Computed values

* BaP2O4H4 (space group Ccce, No. 68), uniaxially strained by +0.5% along [001]: BLYP+D3(BJ) (remark: doubtful: it relaxed to a cell whose proportions differ from the given one's by over 8%) volume 12.3 A^3/atom [experiment: unstrained BaP2O4H4 (Ccce): volume = 13.64 Å³/atom (296 K, diffraction)]
* SnCdCu2S2Se2 (space group Fmm2, No. 42): DFT-PBEsol (remark: doubtful: the gap is so narrow that the bands may be crossed or inverted) calculated VBM–CBM gap 0.03 eV
* Cu2La2Ba2Se3S3 (space group Pm, No. 6), (001) plane strained biaxially by +3%: DFT-PBEsol calculated minimum vertical band gap 0.932 eV
* Hf2Pt2S3Se5 (space group P3m1), +2% uniaxial strain along [1-100]: HSE06+D3 calculated VBM–CBM gap 0.78 eV
* C3H7PO2 (space group P-1), at 1 GPa: AK13 (remark: doubtful) directionally averaged hole effective mass (harmonic mean) 4.436 m_e
* BiLaMg2O6 (space group R3, No. 146), R3 ordering, 62% unlike pairs: DFT-PBEsol E − E(R3 order, 100% unlike pairs) 74.52 meV per atom
* Mg2Sr3Sb4 (space group C2/m, No. 12): MACE-MPA-0 (machine-learned potential) minimum optical phonon frequency ω_min at the Γ point (imaginary modes negative) 53.51 cm⁻¹
* PtN2O2 (space group R-3m, No. 166), uniaxially strained by -1.2% along [1-100]: r²SCAN+D3(BJ) absorption edge at α = 10 μm⁻¹ 2.610 eV, optical reflectance for 589 nm light 19.78 %, refractive index n (λ = 589 nm) 2.602, extinction coefficient k at 589 nm 0.000, refractive index n (λ = 193 nm) 1.853, extinction coefficient k at 193 nm 0.645
* Ba2LaTaO6 (space group C2/m): CHGNet 0.3.0 (machine-learned potential) volume 16.6 A^3/atom
* BiTiPbNaO6 (space group F-43m, No. 216): DFT-PBEsol minimum optical phonon frequency ω_min at the Γ point (imaginary modes negative) -161.6 cm⁻¹
* SnNiRhLaSb (space group P4/nmm, No. 129), (100) plane strained biaxially by -1%: DFT-PBEsol N(E) within ~0.2 eV of E_F 0.622 states/eV per atom, strain energy E_s 2.697 meV per atom, mean biaxial stress (tension positive) -2.151 GPa
* SnNb15 (space group Pm-3m, No. 221): MACE-MPA-0 (machine-learned potential) bulk modulus K 172 GPa
* InSiO3 (space group P-31m, No. 162), uniaxially strained by -3% along [1-100]: DFT-PBEsol volume 13.4 A^3/atom
* Sc3Ni2Al (space group P4/mmm): DFT-r2SCAN volume 16.9 A^3/atom
* CoIr8 (space group I4/mmm, No. 139): DFT (LDA) N(E) within ~0.2 eV of E_F 1.016 states/eV per atom
* Mg2CoCu3O6 (space group Pm), spins up-up-down: DFT-PBEsol (remark: doubtful) relative energy vs. the run started with all spins parallel 20.05 meV per Co atom